First-principles data

compound	symmetry	case	functional	remark	result	experiment
B2 nickel monosilicide	-	-	SCAN	-	mean density of states in a window of roughly ±0.2 eV centred on E_F 0.259 states/eV per atom; mean Fermi speed 6.978 10⁵ m/s	-
Pb3WS6	Fm-3m, cubic	-	rSCAN	doubtful	mean density of states in a window of roughly ±0.2 eV centred on E_F 0.218 states/eV per atom	-
fcc Ir	Fm-3m	at 10 GPa	r2SCAN	-	lattice parameter a 3.821 angstrom; calculated density 22.89 g cm⁻³; mean distance to the closest neighbouring atom 2.702 angstrom; minimum first-shell coordination distance d_min of Ir 2.702 angstrom; d_max from Ir to its first coordination shell 2.702 angstrom; relative change in volume ΔV/V_0 -2.447 %	Ir (Fm-3m) at ambient pressure: a = 3.839 Å (293 K); Ir (fcc, Fm-3m) at ambient pressure: density = 22.6 g/cm³ (293 K)
B-niobium pentoxide	C2/c, monoclinic	-1.5% uniaxial strain along [100]	BLYP	doubtful	m_h* (harmonic average over directions) 2.727 mₑ	-
Sr3HfMn2O9	P4mm, tetragonal	-2.25% biaxial strain in the (001) plane, other dimensions held	HSE06	-	maximum local spin moment 2.790 μ_B	-
ThGeO4	I41/amd	-3% uniaxial strain along [100]	PBEsol	-	V/N 14.0 Å³/atom	unstrained ThGeO4 (I41/amd): volume = 14.24 Å³/atom (diffraction)
ScCuOSe	Pmm2, orthorhombic	on the lattice of ScCuOTe	r2SCAN	without LO-TO splitting	highest optical phonon frequency at Γ 334 cm-1	-
TiRuO3	R3c	+2% uniaxial strain along [0001]	PBEsol	-	V/N 10.0 Å³/atom	-
Y3ScO6	R3	-	MACE-MPA-0 (machine-learned potential)	-	V/N 14.1 Å³/atom	-
Sn2SiGe3	Cm, monoclinic	-	PET-OMat-S (machine-learned potential)	-	formation energy 0.06 eV/atom	-
Cu2FeH6	Fm-3m, cubic	-	PBE	-	mean density of states in a window of roughly ±0.2 eV centred on E_F 0.492 states/eV per atom; spin polarisation near the Fermi level -66.40 %; C11 115.4 GPa; C12 87.40 GPa; C44 -0.78 GPa; maximum local spin moment 1.098 μ_B	-
Pt2Pd3RuSi3	Pm	-2.25% uniaxial strain along [100]	PET-OMat-S (machine-learned potential)	-	V/N 14.6 Å³/atom	-
Ca3Co2TiO8	P21, monoclinic	-	PBE+U	-	V/N 12.1 Å³/atom	-
BiFe2AlO6	R3	-	PBEsol+U	doubtful	m_h* (harmonic average over directions) 4.828 mₑ	-
ScAlN2	P3m1	on the lattice of GaAlN2	r2SCAN	-	total (electronic + ionic) dielectric constant 9.7	-
Mn3Co6Ga2Ge	P-3m1	-	MACE-MPA-0 (machine-learned potential)	-	V/N 11.8 Å³/atom	-
InSc3O6	Cm, monoclinic	on the lattice of InGa3O6	PBE	-	calculated bandgap 3.83 eV	-
Pb2SSe	P4/nmm, tetragonal	-	PET-MAD-S 1.6 (machine-learned potential)	doubtful: it includes the strain energy of another functional's geometry	formation energy -0.69 eV/atom	-
silica	Ama2, orthorhombic	+1% biaxial strain in the (100) plane	PBEsol	-	lowest zone-center optical phonon frequency (negative if imaginary) 40.26 cm-1; average high-frequency dielectric constant 2.184; long-wavelength index of refraction (isotropic average) 1.478	unstrained SiO2 (amorphous): electronic permittivity = 2.098 (extrapolated from visible refractive index, refractive index dispersion); unstrained SiO2 (quartz, P3121): refractive index = 1.55 (rounded)
Na3In3P2	Pmmm, orthorhombic	-	MACE-MPA-0 (machine-learned potential)	-	formation energy 0.06 eV/atom	-
Ga4N2PAs	I-42m, tetragonal	+1% biaxial strain in the (110) plane	PET-MAD-S 1.6 (machine-learned potential)	-	ΔE vs. the undeformed cell 2.374 meV/atom; mean in-plane stress σ_∥ (positive = tensile) 2.296 GPa	-
Cd2SSe	C2/m, monoclinic	on the lattice of Mn2SSe	PBEsol	-	mean distance to the closest neighbouring atom 2.560 angstrom; ⟨d⟩ from the Cd site to its 6 NNs 2.581 angstrom	-
silver indium telluride	P4/mmm, tetragonal	-	r2SCAN+D4	-	mean density of states in a window of roughly ±0.2 eV centred on E_F 0.427 states/eV per atom; mean Fermi speed 7.874 10⁵ m/s; E − E(I-42d) 113.9 meV/atom	-
BaSiCS	-	sheet	rev-vdW-DF2	doubtful	E_vac − E_F 5.39 eV	-